DFT results

* rhombohedral Zn$_{2}$HfSiO$_{6}$ (R3, #146): WC volume 10 Å³/atom
* monoclinic cobalt diantimonide, [100] axis strained uniaxially by +2.4%: SevenNet-0 (machine-learned potential) energy difference ΔE with respect to the unstrained lattice 2.678 meV per atom, uniaxial stress (tension positive) 1.717 GPa
* ScInN2 (R-3m), +1% biaxial strain in the (0001) plane: LAK energy difference ΔE with respect to the unstrained lattice 3.046 meV per atom, mean biaxial stress (tension positive) 4.694 GPa
* As2SiO5 (Cmc21): HSE06@PBE calculated minimum direct energy gap 4.308 eV
* tetragonal silver(II) fluoride (AgF$_{2}$) (P4$_{2}$/mnm, #136): PBE+D3(BJ) formation energy -1.1 eV atom⁻¹; vs lab value: AgF2 (Pbca): formation enthalpy = -370 kJ/mol (298 K)
* rhombohedral ordered ZnS$_{0.2}$Te$_{0.8}$ (R3m, #160): Stillinger-Weber (force field) single-crystal elastic constant C44 23.16 GPa, Poisson's ratio ν$_{H}$ in the Hill approximation 0.329, polycrystalline longitudinal sound velocity 4.394 km s⁻¹, isotropic aggregate V$_{S}$ 2.218 km s⁻¹, Debye temperature from elastic constants 248.2 K
* orthorhombic CsAgCl$_{2}$: SCAN m$_{e}$* 0.39 m_0
* orthorhombic KAlZr$_{2}$O$_{6}$ (Amm2, #38): SCAN calculated electronic band gap 3.6 eV
* α-quartz GeO2 (P3221): MACE-MPA-0 (machine-learned potential) arithmetic mean of the Voigt and Reuss shear moduli 26.04 GPa, Young's modulus (Voigt–Reuss–Hill average) 64.52 GPa, single-crystal elastic constant C11 62.63 GPa, single-crystal elastic constant C12 23.07 GPa, single-crystal elastic constant C13 26.76 GPa, single-crystal elastic constant C33 102.8 GPa; vs lab value: C11 = 68.1 GPa (single crystal, Brillouin scattering), C12 = 22 GPa (single crystal, Brillouin scattering), C13 = 32 GPa (single crystal, Brillouin scattering), C33 = 118.8 GPa (single crystal, Brillouin scattering); GeO2 (amorphous, vitreous): Young's modulus = 43.3 GPa (298 K); GeO2 (rutile structure, P42/mnm): shear modulus = 150.8 GPa (298 K, isotropic average)
* tetragonal SnWO$_{5}$ (I4mm, #107): DFT-LDA m$_{e}$* 1.00 m_0
* magnesite (MgCO3) (R-3c): PET-OMat-S (machine-learned potential) volume 10 Å³/atom; vs lab value: volume = 9.32 Å³/atom (diffraction)
* In3GaSb2P2 (Cmm2): PET-OMAD-S (machine-learned potential) (remark: without LO-TO splitting) ω$_{max}$(Γ) 294 cm⁻¹